Q: What does PBEsol give for V2Al3 [P4/m] (on the lattice of Ti2Al3)?
A: The ρ_ab (phonon-limited, 300 K) is 71.99 micro-ohm cm, the phonon-induced electrical resistivity in the c direction at 300 K is 52.57 micro-ohm cm, the electron-phonon mass enhancement parameter λ is 0.528 and the electron mean free path at 300 K is 2.481 nm.

Task: estimate the PBEsol result for Ti2PdSi2 [P4/mbm] (remark: doubtful).
Answer: ρ_ab (phonon-limited, 300 K) 51.59 micro-ohm cm, phonon-induced electrical resistivity in the c direction at 300 K 82.01 micro-ohm cm, electron-phonon mass enhancement parameter λ 0.260 and electron mean free path at 300 K 4.774 nm

Q: What does r²SCAN give for CsCl-type AlRu (-2.4% strain applied along the [001] axis)?
A: The ρ_ab (phonon-limited, 300 K) is 6.697 micro-ohm cm, the phonon-induced electrical resistivity in the c direction at 300 K is 6.479 micro-ohm cm, the electron-phonon mass enhancement parameter λ is 0.379 and the electron mean free path at 300 K is 9.082 nm.
In the lab, unstrained AlRu (Pm-3m) shows a resistivity of 14.3 μΩ cm (polycrystal, 300 K, van der Pauw).

Q: What does r²SCAN give for Cu2In2Sr [I4/mmm, tetragonal]?
A: The ρ_ab (phonon-limited, 300 K) is 9.670 micro-ohm cm, the phonon-induced electrical resistivity in the c direction at 300 K is 15.54 micro-ohm cm, the electron-phonon mass enhancement parameter λ is 0.361 and the electron mean free path at 300 K is 11.00 nm.